Simulation summary

When ZnGeN2 (R3m) is calculated with AM05 (remark: without LO-TO splitting), the highest Γ-point phonon frequency is 761 1/cm. Measurements on ZnGeN2 (Pna21) find a highest zone-centre phonon of 785.9 cm⁻¹ (single crystal, polarized micro-Raman).
When InGaSeS (P3m1) (at 4 GPa) is calculated with r²SCAN+D4, the average electron effective mass is 0.38 m0.
When trigonal TlCsCl₂ (P3̄m1) is calculated with PBEsol, the bulk elastic modulus is 18 GPa.
We ran PET-OMAD-S (machine-learned potential) on tetragonal Al₂ScYN₄ (P4/mmm) (remark: without LO-TO splitting) and found that its highest Γ-point phonon frequency is 752 1/cm.
We ran WC on orthorhombic TaHfSi (Ima2) and found that its N(E) within ~0.2 eV of EF is 0.536 states/eV per atom.
When wurtzite AlN (P63mc) (+1% uniaxial strain along [0001], other dimensions held) is calculated with PBEsol, the calculated Eg is 4.08 eV. Measurements on unstrained AlN (adamantine, P63mc) find a band gap of 6.2 eV (300 K).
We ran PBEsol on a two-dimensional (2D) nanosheet of GeSc₂Te₄ (+2.4% uniaxial strain along the shortest lattice vector, other dimensions fixed) (remark: doubtful) and found that its average electron effective mass is 0.39 m0.
We ran r²SCAN on 6H-silicon carbide (initial space group P63mc, form 2) (remark: doubtful: it includes the strain energy of another functional's geometry) and found that its structural energy difference relative to the P3m1 form is -0.19 meV/atom.
We ran PBE on ScNbH2 (Pmmm) (+3.6% biaxial strain in the (100) plane) and found that its unit-cell parameter a is 3.015 Å, its unit-cell edge length b is 3.201 Å, its c is 5.093 Å, its D_calc is 4.727 g/cm^3, its average nearest-neighbour interatomic distance is 1.981 Å and its shortest center-to-vertex distance in the Sc coordination polyhedron is 2.065 Å.
We ran PBE+U on monoclinic FeSr₃Ge₂O₈ (C2/c) and found that its ΔEf is -2.64 eV atom⁻¹.
We ran BLYP on K2NiF4-type ZrSr₂O₄ (ε_biax = -4.5% in the (001) plane) (remark: doubtful) and found that its hole effective mass (harmonic mean over directions) is 1.425 m0.
When ZnTe (F-43m) is calculated with PBE (remark: doubtful), the direction-averaged optical dielectric constant is 9.071. Measurements on it find an electronic permittivity of 7.28 (300 K).
When tetragonal Sn₃CuO₄ (P4mm) (at 1 gigapascals) is calculated with rev-vdW-DF2, the volume is 16.2 A^3/atom.
We ran PBE+D3(BJ) on MoSeTe (P-3m1) (-1.2% biaxial strain in the (0001) plane) and found that its E_strain is 3.947 meV/atom and its average of the two in-plane principal stresses (tension taken as positive) is -2.342 GPa.
When Sn3SiC4 (P-43m) (-1.2% biaxial strain in the (001) plane) is calculated with HSE06, the calculated Eg is 2.28 eV.
When SnGe4Se3Te2 (R3m) is calculated with PET-OMAD-S (machine-learned potential), the single-crystal elastic constant C44 is 31.48 GPa, the Poisson's ratio (Hill) is 0.267, the longitudinal wave velocity of the polycrystalline aggregate is 3.419 km s⁻¹, the polycrystalline transverse sound velocity is 1.929 km s⁻¹ and the Debye temperature from elastic constants is 220.1 K.
We ran PET-OMat-S (machine-learned potential) on Al2PSb (P-4m2) (+2.4% uniaxial strain along [100], other dimensions held) and found that its lowest zone-centre optic mode frequency (negative when imaginary) is 99.18 1/cm.
We ran SevenNet-0 (machine-learned potential) on tetragonal In₅N₂Sb₃ (I4̄m2) (remark: doubtful: it relaxed to a cell whose proportions differ from the given one's by over 8%) and found that its arithmetic mean of the Voigt and Reuss shear moduli is 3.60 GPa, its E_Hill is 10.57 GPa, its single-crystal elastic constant C11 is 57.50 GPa, its single-crystal elastic constant C12 is 55.36 GPa, its single-crystal elastic constant C13 is 52.51 GPa and its single-crystal elastic constant C33 is 62.46 GPa.
When tetragonal SnGeO₂ (P4/nmm) (ε_biax = +1.5% in the (001) plane) is calculated with rev-vdW-DF2, the volume is 16.4 A^3/atom.
We ran PBE on rhombohedral HfFe₂SrO₆ (R32) (remark: not the ground state) and found that its magnetic moment per atom is 0.61 Bohr magnetons per atom.
We ran PBEsol on tetragonal Sn₂Au (I4/mmm) (ε_biax = -3.6% in the (001) plane) and found that its E_strain is 18.18 meV/atom and its average of the two in-plane principal stresses (tension taken as positive) is -3.161 GPa.
We ran RPBE on hcp iron (under +1.12% shear between [11̄00] and [112̄0]) and found that its N(E) within ~0.2 eV of EF is 1.325 states/eV per atom, its average Fermi velocity is 3.445 10⁵ m/s, its E_strain is 0.706 meV/atom and its shearing stress is 1.913 GPa.
When tetragonal AgSrSi₃ (I4mm) is calculated with LDA+SOC, the N(E) within ~0.2 eV of EF is 0.235 states/eV per atom.
We ran r²SCAN on willemite-II silicon nitride and found that its calculated Eg is 4.72 eV. Experiment gives Si3N4 (amorphous) a band gap of 5.0 eV (298 K).